Simulation summary

| Crystal | Space group | System | experiment | Method | Remark | Result |
|---|---|---|---|---|---|---|
| MgHf$_{3}$P$_{4}$ | Pm-3m, #221 | - | - | HISS | without LO-TO splitting | highest phonon wavenumber at q = 0 (without LO–TO splitting) 351 1/cm |
| Ag$_{2}$Zn$_{2}$AlGaSe$_{6}$ | P1, #1 | - | - | HSE06 | - | computed smallest direct gap 1.373 eV |
| NiCuAg$_{3}$ | Cm, #8 | at p = 4 GPa | - | EAM (force field) | - | lowest optical phonon frequency at Γ (imaginary shown as negative) 108.1 1/cm |
| HgPbSe$_{2}$ | P-4m2, #115 | +1% (110) biaxial strain | - | PET-OMat-S (machine-learned potential) | - | V/N 35.8 Å^3/atom |
| PtNiGe$_{2}$Si$_{2}$ | R-3m, #166 | +1.2% [0001] uniaxial strain | - | MACE-MPA-0 (machine-learned potential) | - | V/N 16.3 Å^3/atom |
| SrSF | C2/m, #12 | - | - | PET-MAD-S 1.6 (machine-learned potential) | without LO-TO splitting | highest phonon wavenumber at q = 0 (without LO–TO splitting) 486 1/cm |
| WRu$_{2}$Zn | Fm-3m, #225 | at p = 10 GPa | - | r2SCAN-L | - | V/N 13.8 Å^3/atom |
| BaCuSn3 | I4mm | +1% biaxial strain in the (100) plane | - | GGA-PBEsol | without LO-TO splitting | highest phonon wavenumber at q = 0 (without LO–TO splitting) 172 1/cm |
| BaHgGa2Al | I-4m2 | on the lattice of BaZnGa2Al | - | optPBE-vdW | - | computed VBM–CBM gap 0.00 eV |
| SrPtSb | P-6m2, #187 | - | - | GGA-PBEsol | - | V/N 26.1 Å^3/atom |
| Mg$_{9}$InGa$_{2}$ | P4/mmm, #123 | - | - | SevenNet-0 (machine-learned potential) | - | lowest optical phonon frequency at Γ (imaginary shown as negative) 44.53 1/cm |
| WRhCu2 | P4/mmm | - | - | HSE06 | - | average DOS within approximately ±0.2 eV of the Fermi level 0.771 states/eV per atom; Fermi-surface average of v$_{F}$ 4.008 10⁵ m/s |
| Hf$_{3}$TiCN$_{3}$ | Immm, #71 | - | - | PET-MAD-S 1.6 (machine-learned potential) | - | bulk modulus B$_{0}$ 237 GPa |
| Zr$_{3}$Ni | P4/mmm, #123 | - | - | MACE-MPA-0 (machine-learned potential) | - | Hill-averaged shear modulus G$_{H}$ 34.46 GPa; aggregate Young's modulus Y (VRH) 93.41 GPa; second-order elastic constant C$_{11}$ 164.2 GPa; second-order elastic constant C$_{12}$ 64.38 GPa; second-order elastic constant C$_{13}$ 91.83 GPa; second-order elastic constant C$_{33}$ 145.1 GPa |
| BiLi₂RbCl₆ | R-3 | - | - | AM05 | - | enthalpy of formation -1.73 eV per atom |
| In4As3Sb | R3m | -1% biaxial strain in the (0001) plane | - | r²SCAN | - | strain energy E$_{s}$ 2.125 meV/atom; mean in-plane stress (negative in compression) -1.146 GPa |
| Ti$_{3}$Cu$_{2}$Zn | P4/mmm, #123 | lattice parameters set to Sc$_{3}$Cu$_{2}$Zn values | - | LDA | - | net magnetization 0.26 μB per atom |
| Ba2Y2O5 | C2/m | - | - | r²SCAN | - | minimum first-shell distance around Ba 2.658 Å; maximum distance from Ba to its first-shell neighbors 2.992 Å |
| Gd2S3-type scandia | - | - | Sc2O3 (Ia-3): band gap 6.3 eV | DSH+SOC | - | computed VBM–CBM gap 4.97 eV |
| Ge2STe3 | Cm | +1.6% biaxial strain in the (001) plane | - | r2SCAN+D3(BJ) | doubtful: a label or description may not fit the structure that was computed; without LO-TO splitting | highest phonon wavenumber at q = 0 (without LO–TO splitting) 379 1/cm |
| Rb$_{3}$K$_{2}$I$_{5}$ | Immm, #71 | - | - | r²SCAN | - | mass density 3.446 g/cm^3; average nearest-neighbor distance ⟨d$_{NN}$⟩ 3.541 Å; lattice parameter a 4.607 Å; lattice constant b 6.734 Å; c-axis lattice parameter 30.10 Å; ⟨d$_{NN}$⟩ (K site, 5-fold coordination) 3.422 Å |
| Ti$_{3}$C$_{2}$N | P-3m1, #164 | - | - | HSE06 | - | bulk modulus B$_{0}$ 288 GPa |
| RuWO$_{4}$ | I4$_{1}$md, #109 | - | - | HSE06 | doubtful: the cell and its end members may not have kept one structure | mixing energy relative to RuO$_{2}$ and WO$_{2}$ in the P42/mnm structure -250.9 meV/atom |
| Mg$_{2}$SeTe | I-42d, #122 | -2.4% (001) biaxial strain | - | r²SCAN | - | static relative permittivity 7.0 |